Calculations on In4C2Sn (R3m) with PET-OMAD-S (machine-learned potential) (remark: doubtful: it includes the strain energy of another functional's geometry) yield an E_f of 0.75 eV atom⁻¹. Calculations on SrMnO3 (P63/mmc) with DFT (PBE) yield a magnetization M of 0.60 μ_B/atom. With HSE06 hybrid DFT, we obtain for Ca2ZrTiO6 (Amm2) a calculated lowest direct bandgap of 4.981 eV. Experiment gives HfPtSi (Pnma) a volume of 15.91 Å³/atom (diffraction). With r2SCAN meta-GGA, we obtain for HfPtSi (Pnma) a mean atomic volume of 16.0 A^3/atom.